Simulation summary

[BEEF-vdW] NbMo2Se2Te4 (P3m1): formation enthalpy = -0.43 eV per atom
[r²SCAN] Hf₂TaWC₄ (C2/m): density of states N(E) averaged over approximately EF ± 0.2 eV = 0.302 states/eV per atom
[PBEsol+DMFT] D022 VPt3 (I4/mmm): largest paramagnetic-state d-shell local moment at long times = 0.654 μB, max. d-shell μ_inst = 1.975 μB, quasiparticle mass enhancement 1/Z = 1.402
[GGA-PBEsol] NbCoCu₄ (F4̄3m): D_calc = 9.273 g/cm3, mean distance to the closest neighbouring atom = 2.470 Å, lattice parameter a = 6.625 Å, mean distance d_avg of the 16 nearest atoms from the Nb site = 2.778 Å
[r2SCAN+D3(BJ)] ordered Ta₀.₂₅Nb₀.₇₅B (Pm3̄m), [110] axis strained uniaxially by +1.6%: density of states N(E) averaged over approximately EF ± 0.2 eV = 0.210 states/eV per atom, strain energy = 3.472 meV atom⁻¹, stress along the uniaxial loading direction (positive for tension) = 5.700 GPa
[DFT-LDA] MoTiGaC (P-3m1): density of states N(E) averaged over approximately EF ± 0.2 eV = 0.302 states/eV per atom
[HSE] Eu₃MgPt₄ (P4/mmm): spin polarization near the Fermi level = 41.98 %, largest local magnetic moment (spin contribution) = 6.944 μB
[PET-OMat-S (machine-learned potential)] cesium hexabromotantalate(V) (C2/m) (remark: without LO-TO splitting): highest phonon wavenumber at q = 0 (without LO–TO splitting) = 216 cm^-1
[GGA-PBEsol] sodium manganese(III) oxide (P2/c): formation enthalpy = -1.78 eV per atom
[GGA-PBEsol] In₃B₂SbAs₄ (Imm2): formation enthalpy = 0.21 eV per atom
[GGA-PBEsol] CaScCuS₃ (Cmcm): formation enthalpy = -1.65 eV per atom
[HSE] ordered CdS₀.₄Se₀.₆ (I4/mmm): calculated E_gap = 0.52 eV
[r²SCAN] In5AsSb4 (R3m), +3% biaxial strain in the (0001) plane (remark: doubtful: the gap is so narrow that the bands may be crossed or inverted): calculated E_gap = 0.08 eV
[OFR2] Mo₃GaC₂ (P6₃/mmc) (remark: doubtful: it includes the strain energy of another functional's geometry): formation enthalpy = -0.08 eV per atom
[TASK] Co₁₂Ag₃Pd (P6̄m2), using the Co₁₂Cu₃Pd cell parameters: magnetization M = 1.35 μB per atom
[PET-OMat-S (machine-learned potential)] sulvanite NbCu₃Te₄: formation enthalpy = -0.30 eV per atom
[HSE06+D3] SiP₂O₆F₂ (P3̄), under biaxial strain of -0.75% in the (0001) plane: calculated direct band gap = 8.783 eV, strain energy = 0.679 meV atom⁻¹, mean biaxial stress (tension positive) = -1.028 GPa
[r²SCAN] MgFePdPt (Pmma), ordered, space group Pmma, 75% unlike pairs: formation enthalpy = -0.49 eV per atom
[r2SCAN0] TaNb₂AsO₁₀ (Cm), at 8 gigapascals: calculated direct band gap = 5.323 eV
[r²SCAN] Ba₂IrCuAl₄ (Amm2), under biaxial strain of +1.2% in the (100) plane: lattice parameter a = 7.248 Å, unit cell dimension b = 4.286 Å, unit cell dimension c = 12.49 Å, D_calc = 5.463 g/cm3, mean distance to the closest neighbouring atom = 2.708 Å, shortest center-to-vertex distance in the Ir coordination polyhedron = 2.532 Å
[SevenNet-0 (machine-learned potential)] ordered PbSe₀.₈Te₀.₂ (R3m): volume per atom = 35.7 Å³ per atom
[vdW-DF-cx] infinite-layer LaNiO₂, at 5 gigapascals: magnetization M = 0.00 μB per atom
[TM] chalcopyrite AgTlTe₂: volume per atom = 34.3 Å³ per atom [experiment: AgTlTe2 (I-4m2): volume 29.23 Å³/atom (diffraction)]
[GGA-PBEsol] NbCu₇ (Fm3̄m), under biaxial strain of +1.6% in the (001) plane (remark: doubtful): density of states N(E) averaged over approximately EF ± 0.2 eV = 0.672 states/eV per atom, largest local magnetic moment (spin contribution) = 0.847 μB
[DFT-LDA] Ag3AsO3 (R3c): direction-averaged hole mass mh (harmonic mean) = 1.051 m₀
[mBJ] In4AlSb5 (Cm): calculated direct band gap = 0.633 eV
[r²SCAN] Ti₃Ru₂Ir (I4/mmm), ordered, space group I4/mmm, 67% unlike pairs: volume per atom = 14.6 Å³ per atom
[SOGGA] Pb₂LaBiO₆ (C2/m): lowest zone-centre optic mode frequency (negative when imaginary) = -34.68 cm^-1
[mBJ] ordered Rb₀.₅K₀.₅CO (Cmcm), [010] axis strained uniaxially by -3%: calculated E_gap = 4.63 eV
[GGA-PBEsol] TiNi₂Pt (P4/mmm): volume per atom = 12.5 Å³ per atom
[PET-MAD-S 1.6+D3(BJ) (machine-learned potential)] LaTaN2O (Fmmm), -0.75% biaxial strain in the (001) plane: volume per atom = 12.8 Å³ per atom
[DFT-LDA] SrRuTeO6 (P312), -0.75% biaxial strain in the (0001) plane: largest local magnetic moment (spin contribution) = 1.398 μB